crystal & symmetry & functional & remark & formation energy per atom [eV/atom] & experimental value \\
\hline
CsAgBr2F & I4/mmm & r²SCAN & - & -1.44 & - \\
Sc3Ag2Si4 & C2/m, #12 & GGA-PBEsol & - & -0.58 & - \\
Hg2Zn3Se3Te2 & Cm, #8 & PET-OMAD-S+D3(BJ) (machine-learned potential) & - & -0.31 & - \\
NiZnAs & F-43m, #216 & HSE & doubtful: it includes the strain energy of another functional's geometry & -0.30 & - \\
Y2ScGaN4 & I-4m2, #119 & PET-MAD-S 1.6 (machine-learned potential) & - & -1.48 & - \\
Pt2Ni3Al5 & P4/mmm, #123 & r²SCAN & - & -0.81 & - \\
Ba3La4O9 & R3 & MACE-MPA-0 (machine-learned potential) & - & -3.20 & - \\
C22H12Se4 & P-1, #2 & PET-OMat-S+D3(BJ) (machine-learned potential) & - & 0.09 & - \\
NbWMo2 & Fm-3m, #225 & HSE & doubtful: it includes the strain energy of another functional's geometry & -0.11 & - \\
CdGa2O4 (cadmium gallate) & P-42m, #111 & HSE & - & -1.66 & CdGa2O4 (Fd-3m): formation enthalpy = -1356 kJ/mol (298 K, Kubaschewski's thermochemical tables) \\
TaTi6 & I4/mmm, #139 & GGA-PBEsol & - & 0.09 & - \\
Ge2Bi2S2Te3 & R3m, #160 & r²SCAN+rVV10 & - & -0.17 & - \\
Nb3Zn2 & I4/mmm & DFT-LDA & doubtful: it includes the strain energy of another functional's geometry & 0.09 & - \\
LiCu2TaSeS3 & Imm2, #44 & GGA-PBEsol & - & -0.77 & - \\
TiNb2Pt4Al & R-3m & r²SCAN & - & -0.71 & - \\
CoAu3Sn4 & P-3m1 & r²SCAN+rVV10 & - & -0.10 & - \\
LiScHfCoCu2Al3 & Pm, #6 & GGA-PBEsol & - & -0.34 & - \\
MgAg2HfSe4 & I-4 & GGA-PBEsol & - & -0.70 & - \\
ZrNbGe & I4/mmm, #139 & MACE-MPA-0 (machine-learned potential) & - & -0.71 & - \\
ScTiPd6 & P4/mmm, #123 & HSE & doubtful: it includes the strain energy of another functional's geometry & -0.92 & - \\
W4Fe & I4/m, #87 & MACE-MPA-0 (machine-learned potential) & - & 0.12 & - \\
Hg2TlAlCl4 & Cm, #8 & DFT-LDA & doubtful: it includes the strain energy of another functional's geometry & -1.06 & - \\
Mn2FePtNi4Pd4 & P1 & PET-OMat-S (machine-learned potential) & - & -0.14 & - \\
Zr2Nb2CN3 & Imm2, #44 & SevenNet-l3i5 (machine-learned potential) & - & -0.90 & - \\